We ran DFT-r2SCAN on Sc2FeCu(100) [Fm-3m] and found that its γ_surf is 1.60 J/m2.
We ran DFT-r2SCAN on TiPdPb [F-43m] and found that its theoretical smallest direct band-gap energy E_g,dir is 1.16 eV.
When V3MoN4(10-18) [P63/mmc] is calculated with DFT-r2SCAN, the work function is 3.68 eV.
We ran DFT-r2SCAN on Rb4CuCdSnAs [Pmma] and found that its net spin moment is 0.00 μ_B/atom.
When FeAuO2 [R-3m] (temperature: 300, mass of: Au, mass: 63.5) is calculated with Boltzmann equation in the hybrid HSE06, with Au's mass set to 63.5, the mean relative phonon linewidth at 300 K (BTE, HSE06, one element's mass changed) is 1.89 %, the wave-like tunneling fraction of κ_L at 300 K from the HSE06 Boltzmann transport equation with one element's atomic mass altered is 1.07 %, the 4ph share of the total scattering rate of heat-carrying phonons at 300 K (HSE06 phonon BTE, mass substitution on one element) is 11.5 % and the MFP above which phonons carry half of the heat at 300 K (HSE06 Boltzmann transport, mass of one element altered) is 78.0 nm.
When Na6Cu3Ti2GeO12 [Pc] is calculated with r2SCAN+U, the formation energy per atom is -1.95 eV/atom.
We ran Boltzmann transport at a constant relaxation time (r2SCAN's bands fitted to HSE06's, with spin-orbit coupling) on Ag2PdO3 [R32] (temperature: 900, bands: hse06, doping: 19) and found that its S (p = 10¹⁹ cm⁻³, T = 900 K, constant τ) is 624 μV K⁻¹, its hole conductivity effective mass at 900 K and a carrier concentration of 10¹⁹ cm⁻³ is 3.61 m_e, its hole Fermi-surface complexity factor (carrier density 10¹⁹ cm⁻³, T = 900 K) is 1.4, its power factor S²σ at optimal hole doping at 900 K for a relaxation time of 10 fs is 40.5 μW/(cm K²), its doping-optimized p-type power factor along the most favorable axis at 900 K for a 10 fs scattering time is 58.0 μW/(cm K²) and its p-type power factor anisotropy at 900 K (best-axis peak over worst-axis value at the same doping) is 10.4.
We ran Boltzmann equation in the hybrid HSE06 on SnGeSi2 [I-42d] (temperature: 300) and found that its κ_l,avg (HSE06, T = 300 K) is 57.0 W m-1 K-1, its smallest eigenvalue of κ_lat (HSE06, phonon BTE, T = 300 K) is 52.84 W m-1 K-1, its max-to-min anisotropy ratio of the phonon thermal conductivity at 300 K from HSE06 BTE calculations is 1.12, its mean relative phonon linewidth at 300 K (BTE, HSE06) is 0.18 % and its fractional contribution of the wave-like channel to κ_ph at T = 300 K (BTE, HSE06 force constants) is 0.36 %.
We ran rev-vdW-DF2 on Sn(NH3)BrCl [P1] and found that its volume is 18.1 Å³ per atom.
We ran DFT-HSE06 on Mg2ZnSe6 [P21/c] and found that its theoretical smallest direct band-gap energy E_g,dir is 2.28 eV.
When Li3Zr3TiNi4In3Pb [R3m] (temperature: 300, bands: hse06, carriers: electrons, doping: 19) is calculated with perturbation theory (r2SCAN), the high-frequency dielectric constant used as input to AMSET is 23.9.
We ran r2SCAN+rVV10 on KNaRuOsO6 [P63mc] and found that its crystal density is 5.79 g/cm3, its E_compound − E_competing phases is 35 meV/atom and its cohesive energy is 4.89 eV/atom.
We ran DFT-r2SCAN on LiVSe2 [P63/mmc] and found that its formation energy per atom is -1.11 eV/atom.
When CuNb2O6 [P21/c] is calculated with derived from displacements and Berry phases for the dielectric response (r2SCAN+U), the frequency of the softest polar mode is 118 cm-1.
We ran DFT-PBEsol on Li4CuZnSi2 [P-4m2] and found that its theoretical bandgap is 0.00 eV.
We ran DFT-r2SCAN on CoNi4Be8 [R-3m] and found that its rigidity modulus is 102 GPa and its E is 256 GPa.
We ran r2SCAN+rVV10 on Si4TeS2 [Pmn21] and found that its K_0 is 26 GPa.
We ran DFT-r2SCAN on Be6RuO8 [P-42m] and found that its formation energy per atom is -2.41 eV/atom.
When YNiSb [P63mc] (temperature: 300) is calculated with DFT-r2SCAN, the κ_L,c(300 K) from DFT (r2SCAN) + phonon BTE is 3.32 W m-1 K-1. In the lab, YNiSb (F-43m) shows a thermal conductivity of 2.3 W/(m K) (300 K, lattice part).
When ZrTi3O8 [P2/c] is calculated with HSEsol, the theoretical smallest direct band-gap energy E_g,dir is 4.74 eV, the theoretical electronic band gap E_g with SOC included is 4.66 eV, the crystal density is 4.95 g/cm3 and the E_compound − E_competing phases is 8 meV/atom.
We ran DFT-r2SCAN on CaNbO2F [Pbcm] and found that its crystal density is 4.81 g/cm3 and its cohesive energy is 6.33 eV/atom.
When CaMgNi4 [F-43m] is calculated with a learned potential, quasi-harmonic to first order, on a structure that the potential relaxed and DFT didn't, the α_L (directional avg., 300 K, ML potential) is 13.5 10⁻⁶/K, the mean linear thermal expansion coefficient from 300 to 1000 K predicted by a machine-learning potential is 14.3 10⁻⁶/K, the thermodynamic Grüneisen parameter at 300 K computed with a machine-learned interatomic potential is 1.55, the MLIP-predicted isochoric thermal pressure coefficient at 300 K is 4.18 MPa/K, the axial thermal expansivity along a at T = 300 K using a machine-learned force field is 13.5 10⁻⁶/K and the α_b (300 K, MLIP) is 13.5 10⁻⁶/K.
We ran DFT-r2SCAN on Bi3SbAs2 [Cm] and found that its crystal density is 8.08 g/cm3, its E_compound − E_competing phases is 22 meV/atom, its cohesive energy is 2.52 eV/atom and its DOS at the Fermi level is 0.019 per eV per atom.
We ran DFT-r2SCAN on PmCu2BS4 [Ama2] and found that its volume is 16.9 Å³ per atom.